## NbTiBa₂Se₆ in P3̄m1, No. 164
SevenNet-0 (machine-learned potential) results
volume: 26.8 Å³ per atom

## L12 PdFe₃
revPBE results
volume: 13.3 Å³ per atom
measured: volume = 13.91 Å³/atom (diffraction)

## BiSbTe₃, 2D sheet
PBE results
ionization energy: 5.09 eV

## Al in R-3m
WC results
density of states within about 0.4 eV of the Fermi level: 0.239 states/eV per atom

## anatase-type tin dioxide in I4₁/amd, No. 141
rigid-ion Morse (force field) results
volume: 13.2 Å³ per atom
measured: SnO2 (P42/mnm): volume = 11.97 Å³/atom (diffraction)

## Cu₃NiPt₂ in Cm, No. 8
LAK results
theoretical band gap: 0.00 eV

## BaPd₂SbBi in Pmm2, No. 25
PBE results
longest distance from Pd to its first shell of neighbours: 2.825 Å

## ZnMn in Pm3̄m, No. 221
PET-OMat-S (machine-learned potential) results
volume: 13.6 Å³ per atom
measured: volume = 14.47 Å³/atom (diffraction)

## infinite-layer CuSrO₂ in P4/mmm, No. 123
PBEsol results
theoretical band gap: 0.00 eV
measured: CuSrO2 (phase not stated): optical gap = 1.8 eV

## Li3CuB4C4 in P2/m, +1.5% uniaxial strain along [001]
PBEsol results
remark: doubtful: the gap is so narrow that the bands may be crossed or inverted
theoretical smallest direct gap: 0.390 eV

## Sc3In2N5 in R-3m
PET-OMAD-S (machine-learned potential) results
formation energy: -1.17 eV per atom

## ZrAl₂PbO₆ in R32, No. 155
PBE results
lattice constant a: 5.344 Å
lattice constant c: 13.06 Å
density: 6.912 g/cm³
mean distance to the nearest neighbour: 1.991 Å